HSE06 predicts that SrSn₃O₄ in P-62c has a ρ_calc of 5.779 g/cm^3, a mean NN distance of 2.156 angstrom, an a-axis lattice constant of 7.508 angstrom, a c lattice constant of 5.978 angstrom and a Sr-site bond length averaged over the 8 nearest neighbours of 2.818 angstrom.
SCAN gives thallium bismuth disulfide in R3m a V/N of 27.5 Å3/atom. Experimentally, TlBiS2 (R-3m) has a volume of 26.59 Å³/atom (295 K, diffraction).
PET-OMAD-S (machine-learned potential) gives SiO2 in Ibam a V/N of 13.3 Å3/atom. Measurements on SiO2 (P3221) find a volume of 12.58 Å³/atom (298 K, diffraction).
HSE06 gives Rh₂CuGa in Fm-3m (on the lattice of Rh2CuSn) a computed band gap of 0.00 eV.
r2SCAN gives Fr₄Na₄Te₃Se in I4mm an effective mass of electrons of 0.22 m₀.
r2SCAN+D3(BJ) predicts that Bi₄Sb₂S₃ in P-3m1 (+2.25% biaxial strain in the (0001) plane, other dimensions held) has a softest optical mode frequency at q = 0 (negative if unstable) of -78.23 cm⁻¹.
rVV10 gives elemental gallium in Cmcm a mean density of states in a window of roughly ±0.2 eV centred on EF of 0.421 states/eV per atom and an average vF of 12.54 10⁵ m/s.
DSH predicts that ZnSnF6 in R-3 has a computed Eg (direct) of 10.24 eV.
MACE-MPA-0 (machine-learned potential) predicts that TaW₄N₅ in Amm2 has a bulk modulus B of 478 GPa.
SCAN gives TiNbRu₂ in Fm-3m a computed band gap of 0.00 eV.
PET-OMat-S+D3(BJ) (machine-learned potential) gives Ba₂MgV₂O₈ in R-3m a softest optical mode frequency at q = 0 (negative if unstable) of -115.0 cm⁻¹.
HSE06 predicts that Cd₂Zn₃SSe₄ in Cm has a ρ_calc of 5.182 g/cm^3, a mean NN distance of 2.462 angstrom, an a-axis lattice constant of 21.31 angstrom, a b-axis lattice constant of 4.106 angstrom, a c lattice constant of 5.853 angstrom and a ∠(a, c) of the conventional cell of 105.9 degrees.
LDA predicts that In3Ga in Pm-3m (remark: doubtful: the k-mesh, or the interpolation on it, may be too coarse) has a mean density of states in a window of roughly ±0.2 eV centred on EF of 0.525 states/eV per atom and an average vF of 11.32 10⁵ m/s.
PBEsol predicts that LiTiCu₄ in F-43m (on the lattice of LiZrCu4) (remark: without LO-TO splitting) has a maximum zone-center phonon frequency (no LO-TO splitting) of 335 cm⁻¹.
r2SCAN gives InGa₂As₃ in C2/m a softest optical mode frequency at q = 0 (negative if unstable) of 44.35 cm⁻¹, a Tr(κL)/3 at 300 K of 15.17 W/m·K and a directionally averaged lattice thermal conductivity at 300 K without isotope scattering of 15.27 W/m·K.
PBEsol predicts that Ni₂CuZn₄ in I4/mmm has a room-temperature resistivity of 10.3 uOhm cm.
r2SCAN predicts that Cs2RbSbF6 in R3 (remark: doubtful: two programs disagree under PBEsol) has an effective mass of electrons of 1.51 m₀.
r2SCAN gives MoAl₃ in Fmmm a ρ_calc of 4.930 g/cm^3, a mean NN distance of 2.670 angstrom and a mean bond length at the Mo site for 12-fold coordination of 2.767 angstrom.
r2SCAN gives LaPtSbO₆ in P312 (+1.6% biaxial strain in the (0001) plane) (remark: without LO-TO splitting) a maximum zone-center phonon frequency (no LO-TO splitting) of 670 cm⁻¹.
PBEsol predicts that Pb₄Sn₂S₂Te₃Se in C2 (remark: doubtful: it relaxed to a cell whose proportions differ from the given one's by over 8%) has a largest normal-mode wavenumber at the simulation cell's Brillouin-zone center of 166.7 cm⁻¹ and an energy of mixing ΔE_mix (reference states: Pb₂SnSSe₂ and Pb₂SnSTe₂, both in space group Imm2) of 7.985 meV atom⁻¹.
MACE-MPA-0 (machine-learned potential) gives aurous chloride in I4₁/amd (+3% biaxial strain in the (001) plane) a V/N of 30.3 Å3/atom.
GAM gives IrNiSi in P42/mmc a softest optical mode frequency at q = 0 (negative if unstable) of 134.3 cm⁻¹.
PBEsol gives Hf₂TiMoN₄ in P2/m a softest optical mode frequency at q = 0 (negative if unstable) of -146.8 cm⁻¹.
B3PW91 gives BaPdO₃ in P6₃mc (-1.2% uniaxial strain along [11-20]) a computed Eg (direct) of 3.766 eV.